crystal; symmetry; case; method; remark; result; measured
K₂AlGaS₄; C2; -; LDA; -; heat of formation -1.28 eV per atom; -
Mg₅PbSSe₅; R3; -; r2SCAN; -; cell volume per atom 27.2 A^3/atom; -
FeCo₈; I4/mmm; -; PBEsol; -; heat of formation 0.02 eV per atom; -
Cu₂CdGeSe₂Te₂; C2; -; PBEsol; -; heat of formation -0.22 eV per atom; -
MnNbO3; R-3c; -; HSE06; -; computed Eg 0.00 eV; -
Al₂TeS; P4/mmm; -; LDA; -; "density of states N(E) averaged over approximately EF ± 0.2 eV 0.350 states/eV per atom; mean magnitude of the group velocity on the Fermi surface 8.284 10⁵ m/s"; -
MnBiO₄; I4₁/amd; all spins aligned parallel; TASK; -; magnetic moment 0.33 Bohr magnetons per atom; -
La3AsS3; P21/m; -0.8% uniaxial strain along [001]; r2SCAN; -; "elastic strain energy 0.442 meV atom⁻¹; uniaxial stress (tension positive) -0.614 GPa"; -
RuCo₃Ni₂; Amm2; -; PBEsol; without LO-TO splitting; top zone-centre optical mode 298 cm-1; -
Ga₂In₂P₃As; Cmm2; Cmm2 atomic arrangement; PBEsol; -; cell volume per atom 23.3 A^3/atom; -
Ba₂CoOsO₆; I4/mmm; -; PBEsol+SOC; not the ground state; magnetic moment 0.37 Bohr magnetons per atom; -
BiSe2; P-1; at 2 GPa; rVV10; doubtful: the gap is so narrow that the bands may be inverted; average electron effective mass 0.10 m₀; -
Ir3Si; I4/mcm; +1.5% biaxial strain in the (001) plane; vdW-DF-C09; -; density of states N(E) averaged over approximately EF ± 0.2 eV 0.685 states/eV per atom; -
arsenious oxide; P6₃mc; -; TM; -; cell volume per atom 12.1 A^3/atom; As2O3 (P21/c): volume 15.41 Å³/atom (diffraction)
Li₂MgI₄; Cmmm; -; vdW-DF2; -; heat of formation -1.68 eV per atom; -
Pd₃Cu₃Au₂; Cmmm; biaxially strained by -1% in the (001) plane; WC; -; "density of states N(E) averaged over approximately EF ± 0.2 eV 0.459 states/eV per atom; elastic strain energy 1.047 meV atom⁻¹; average in-plane stress (tensile positive) -1.551 GPa"; -
Au₂AsSe; R3̄m; cell parameters taken from Au₂SbSe; PBEsol; -; "density of states N(E) averaged over approximately EF ± 0.2 eV 0.506 states/eV per atom; mean magnitude of the group velocity on the Fermi surface 7.671 10⁵ m/s"; -
AlSiO₃; P3̄1m; -; HSE06; doubtful; average electron effective mass 1.09 m₀; -
alpha-SnSe; Pnma; +3.38% shear strain between [010] and [001]; r2SCAN+rVV10; -; average electron effective mass 0.22 m₀; -
InNbP₂O₈; C2/m; -; HSE06; -; average distance from the Nb site to its 6 nearest neighbors 1.948 Å; -
C₁₈H₁₄O₂S₂; P1̄; under an applied pressure of 4 GPa; r2SCAN+rVV10; doubtful; average electron effective mass 0.89 m₀; -
Hg₂Cd₃S₄Te; R3m; -; PBEsol; -; heat of formation -0.40 eV per atom; -
Pd₆CoIn₂; C2/m; cell parameters taken from Pd₆AuIn₂; PBEsol; -; magnetic moment 0.23 Bohr magnetons per atom; -
Sc₃Y₂Ga₂N₇; R3m; under an applied pressure of 3 GPa; PBEsol; -; hole eff. mass (directional harmonic avg.) 0.562 m₀; -